Within LDA, a sheet of orthorhombic PdS2 (2 layers) is found to have a theoretical smallest direct gap of 1.194 eV.
GaAlO3 [R32, no. 155] was studied in PBEsol, where its theoretical density equals 5.262 g/cm^3, its nearest-neighbor distance averaged over all atoms equals 1.896 Å, its cell length a equals 4.891 Å, its c equals 13.23 Å and its average distance between Ga and its 6 nearest neighbours equals 1.997 Å.
Within PBEsol, the (010) surface of ZrTiSiGe [P21/m, no. 11] (7.4 Å film) is found to have a workfunction of 3.76 eV.
A neutral O vacancy (site 3 of 3) in a sheet of HfZrO3Te (24-atom cell) was studied in HSE06@PBE, where its theoretical E_LUMO − E_HOMO equals 1.164 eV.
Within PBE+D3(BJ), AlGaS3 [R3c, no. 161] is found to have a formation energy per atom of -0.91 eV/atom.
Within PBEsol, PbSnO2 [P21/m, no. 11] is found to have a theoretical smallest direct gap of 1.877 eV.
The (11-20) surface of CdZnTe2 [R3m] (6.8 Å film) was studied in PBE0@PBE, where its valence band maximum below the vacuum level equals 6.14 eV.
A (100) film of PdNi (about 13 Å thick ({111} on the underlying cubic axes), with Au for the outermost Pd) was studied in vdW-DF-C09, where its theoretical band gap equals 0.00 eV.
Al3In3SbAs4P [Cm, no. 8] was studied in SevenNet-0 (machine-learned potential), where its formation energy per atom equals -0.33 eV/atom.
Within PBEsol, the (001) surface of RhNi2Al3 [C2/m, no. 12] (18.7 Å film) is found to have a density of electronic states g(E) within roughly 0.2 eV on either side of the Fermi level of 0.477 states/eV per atom.
Within optB88-vdW, Be4Se3S [P-43m] is found to have an atomic volume of 16.7 A^3/atom.
P_Se (site 2 of 7) in TiPt3SSe7 [Pm, no. 6] (1 in 14) was studied in r2SCAN+D3(BJ), where its density of electronic states g(E) within roughly 0.4 eV on either side of the Fermi level equals 0.190 states/eV per atom.
Within optB88-vdW, Ge_Sb in AuSb2 [Pa-3, no. 205] (1 in 16) (remark: doubtful: it includes the strain energy of another functional's geometry) is found to have a ΔE_sub of 0.25 eV.
The (010) surface of Sr2HfO4 [Pbam] (10.3 Å film) was studied in PBE, where its EA equals 1.49 eV.
Within BLYP, the (111) surface of fcc Cu (22.6 Å film) is found to have a workfunction of 4.53 eV. In the lab, it shows a work function of 4.95 eV (fcc, (111) face).
Pd_W^0 in WPtPd [Imm2, no. 44] (under -1.2% of biaxial strain in the (001) plane (on the ordered crystal's own axes), 27-atom cell, from the pure elements) was studied in r2SCAN, where its E_f equals 0.54 eV.